Computed values

formula; symmetry; case; expt.; functional; remark; result
Zr₂Al₃; -; film, in (110) orientation,, ≈9-Å-thick layer, film plane {210} in the underlying cubic frame, outermost Al exchanged for Zn; -; DFT (LDA); -; DOS within ~0.2 eV of EF 0.782 states/eV per atom
TaCuGe; Pnma; (001) surface, 14.7 Å film; -; DFT-PBEsol; -; DOS within ~0.2 eV of EF 0.421 states/eV per atom
Ir; -; (0001) film, about 13 Å thick, with Ru for the outermost Ir; -; DFT-r2SCAN; -; DOS within ~0.2 eV of EF 1.110 states/eV per atom
monoclinic Y₆Bi₅Te; No. 12; (0 1 0)-oriented surface, t_film = 6.6 Å; -; DFT (LDA); -; DOS within ~0.2 eV of EF 0.594 states/eV per atom
tetragonal ZrRhCuSi₂; No. 119; (1 0 0)-oriented surface, t_film = 7.5 Å; -; SG4; -; DOS within ~0.2 eV of EF 0.728 states/eV per atom
tetragonal ScHfCu; No. 129; -; -; HSE12s; -; DOS within ~0.2 eV of EF 0.750 states/eV per atom
Ni3ZnAl2; P4/mmm; (110) surface, 4.1 Å film; -; HISS; -; DOS within ~0.2 eV of EF 0.392 states/eV per atom
TiMoGe4; -; (110) film, about 8 Å thick (on the ordered crystal's own axes); -; DFT-PBEsol; -; DOS within ~0.2 eV of EF 0.583 states/eV per atom
triclinic TaMo₄Se₁₀; No. 1; 2D sheet, 1L; -; rVV10; -; DOS within ~0.2 eV of EF 0.469 states/eV per atom
rhombohedral BaLaTe₂; No. 166; (11-20)-oriented surface, t_film = 11.6 Å; -; rMS-RPBEl; doubtful; DOS within ~0.2 eV of EF 0.525 states/eV per atom
monoclinic NiAu₂Sn₄; No. 12; -; -; r2SCAN+rVV10; -; DOS within ~0.2 eV of EF 0.356 states/eV per atom
tetragonal La₃Zn₂Al; No. 123; (1 1 0)-oriented surface, t_film = 10.4 Å; -; BEEF-vdW; -; DOS within ~0.2 eV of EF 0.986 states/eV per atom
tetragonal CaAl₄; No. 139; (1 0 0)-oriented surface, t_film = 4.3 Å; -; HISS; doubtful; DOS within ~0.2 eV of EF 0.399 states/eV per atom
tetragonal Ti₂Ge; No. 140; (1 0 1)-oriented surface, t_film = 3.9 Å; -; DFT-HSE06; -; DOS within ~0.2 eV of EF 0.507 states/eV per atom
orthorhombic CaIr₂B₂; No. 70; -; -; DFT-r2SCAN; -; DOS within ~0.2 eV of EF 0.152 states/eV per atom
monoclinic RhPt₂Bi₄; No. 12; (0 0 1)-oriented surface, t_film = 6.1 Å; -; r2SCAN+D3(BJ)-ATM; doubtful; DOS within ~0.2 eV of EF 0.646 states/eV per atom
hexagonal HoCd₂; No. 191; -; -; DFT-r2SCAN; -; "DOS within ~0.2 eV of EF 1.746 states/eV per atom; mean Fermi velocity ⟨vF⟩ 2.027 10⁵ m/s; spin polarization near the Fermi level -64.76 %; max. atomic spin moment ms 3.801 μ_B"
PdAu8; -; (110) film, about 12 Å thick ({100} on the underlying cubic axes), with Pt for the outermost Au; -; DFT-r2SCAN; -; DOS within ~0.2 eV of EF 1.022 states/eV per atom
MgHfZn; P4/nmm; (100) surface, 9.6 Å film; -; rev-vdW-DF2; -; DOS within ~0.2 eV of EF 0.664 states/eV per atom
hexagonal UAuSn; No. 194; -; UAuSn (alloy, P63/mmc): ordered moment 1.1 μB (for U, neutron powder diffraction); DFT-PBEsol; -; "DOS within ~0.2 eV of EF 1.364 states/eV per atom; spin polarization near the Fermi level 39.81 %; max. atomic spin moment ms 2.248 μ_B"
orthorhombic InGa₂N₂As; No. 44; (0 1 0)-oriented surface, t_film = 3.6 Å; -; r2SCAN+rVV10; -; DOS within ~0.2 eV of EF 0.163 states/eV per atom
monoclinic TaSn₂S₄Se₂; No. 12; 2D sheet, 2 layers thick; -; mBEEF; -; DOS within ~0.2 eV of EF 0.194 states/eV per atom
monoclinic TiBi₄; No. 15; (0 0 1)-oriented surface, t_film = 6.8 Å; -; r2SCAN+SOC; doubtful: the cells may differ in a second way, such as a distortion that only some of them made, so their differences needn't come from the stated change; DOS within ~0.2 eV of EF 0.402 states/eV per atom
trigonal Y₂RhZn₆; No. 164; (11-20)-oriented surface, t_film = 11.1 Å; -; SG4; -; DOS within ~0.2 eV of EF 0.625 states/eV per atom